Calculated properties

When Zn16PbSi16Sb31 (C2) is calculated with HSEsol, the net magnetization is 0.00 μB per atom.

When Zr<sub>5</sub>Sn<sub>3</sub> (P6<sub>3</sub>/mcm) is calculated with r2SCAN, the net magnetization is 0.00 μB per atom.

We ran r2SCAN on TiRh3Zn2 (Cmmm) and found that its net magnetization is 0.00 μB per atom.

When Ag<sub>2</sub>HgGeTeS<sub>3</sub> (Cm) is calculated with r2SCAN, the net magnetization is 0.00 μB per atom.

When CdGaSbTe (I2<sub>1</sub>2<sub>1</sub>2<sub>1</sub>) is calculated with r2SCAN+rVV10, the net magnetization is 0.00 μB per atom.

When Ca<sub>2</sub>MnNbO<sub>6</sub> (P-1) is calculated with r2SCAN+U, the net magnetization is 0.00 μB per atom.

When Nb<sub>6</sub>PdGa (Pm-3) is calculated with revTPSS, the net magnetization is 0.00 μB per atom.

When HfOsSi (Ima2) is calculated with r2SCAN, the net magnetization is 0.00 μB per atom.

When TlSb(PO<sub>4</sub>)<sub>2</sub> (P-3) is calculated with r2SCAN+rVV10, the net magnetization is 0.00 μB per atom.

We ran r2SCAN+rVV10 on Hf<sub>4</sub>In<sub>5</sub>Al (P4/m) and found that its net magnetization is 0.00 μB per atom.

We ran r2SCAN on L21 Co<sub>2</sub>MnAl and found that its net magnetization is 1.03 μB per atom. When Co2MnAl (Fm-3m) is measured, the net moment is 1 μB/atom (at 4.2 K, by magnetometry, on a polycrystal).

We ran r2SCAN on Sc<sub>3</sub>Cu<sub>2</sub>Ga (P4/mmm) and found that its net magnetization is 0.00 μB per atom.

When GdNi<sub>2</sub>Al (Pmma) is calculated with r2SCAN (remark: the magnetic order is undecided), the net magnetization is 0.00 μB per atom.

When Ru<sub>3</sub>PdAl<sub>4</sub> (Pmmm) is calculated with r2SCAN, the net magnetization is 0.00 μB per atom.

When Sc<sub>15</sub>In<sub>16</sub>ZrS<sub>48</sub> (P1) is calculated with r2SCAN+rVV10, the net magnetization is 0.00 μB per atom.

When MgHgZn2Se4 (I-42m) is calculated with HSE06+D3, the net magnetization is 0.00 μB per atom.

When Cd<sub>2</sub>ZnSe<sub>2</sub>S (Cmc2<sub>1</sub>) is calculated with r2SCAN+rVV10, the net magnetization is 0.00 μB per atom.

When NaNiC2 (Amm2) is calculated with r2SCAN, the net magnetization is 0.00 μB per atom.

When orthorhombic BiF<sub>3</sub> is calculated with r2SCAN+rVV10, the net magnetization is 0.00 μB per atom.

When Sc<sub>5</sub>Pt<sub>2</sub>Sb (I4/mcm) is calculated with r2SCAN, the net magnetization is 0.00 μB per atom.

When SrPd2Zn4 (P42/mnm) is calculated with r2SCAN, the net magnetization is 0.00 μB per atom.

When Ca2NF (R-3m) is calculated with HSE06, the net magnetization is 0.00 μB per atom.

We ran r2SCAN on Bi<sub>16</sub>HfSn<sub>15</sub>O<sub>56</sub> (R-3) and found that its net magnetization is 0.00 μB per atom.

When NaNbO<sub>2</sub> (P6<sub>3</sub>/mmc) is calculated with HSE06, the net magnetization is 0.00 μB per atom.

When Y<sub>4</sub>ZnTe<sub>3</sub> (R-3m) is calculated with r2SCAN+rVV10, the net magnetization is 0.00 μB per atom.

We ran HSE06+D3 on Li<sub>2</sub>CdSnTe<sub>4</sub> (I-4) and found that its net magnetization is 0.00 μB per atom.

When the cerium palladium silicide CePd2Si2 (I4/mmm) is calculated with r2SCAN, the net magnetization is 0.00 μB per atom.

When Hf(CN<sub>2</sub>)<sub>2</sub> (Pbcn) is calculated with r2SCAN+rVV10, the net magnetization is 0.00 μB per atom.

We ran r2SCANh on LaBi<sub>15</sub>O<sub>24</sub> (P1) and found that its net magnetization is 0.00 μB per atom.

We ran r2SCAN on InP<sub>3</sub> (R-3m) and found that its net magnetization is 0.00 μB per atom.

When ZrRh (Pm-3m) is calculated with r2SCAN, the net magnetization is 0.00 μB per atom.

We ran r2SCAN+rVV10 on wurtzite CdSe (P6<sub>3</sub>mc) and found that its net magnetization is 0.00 μB per atom.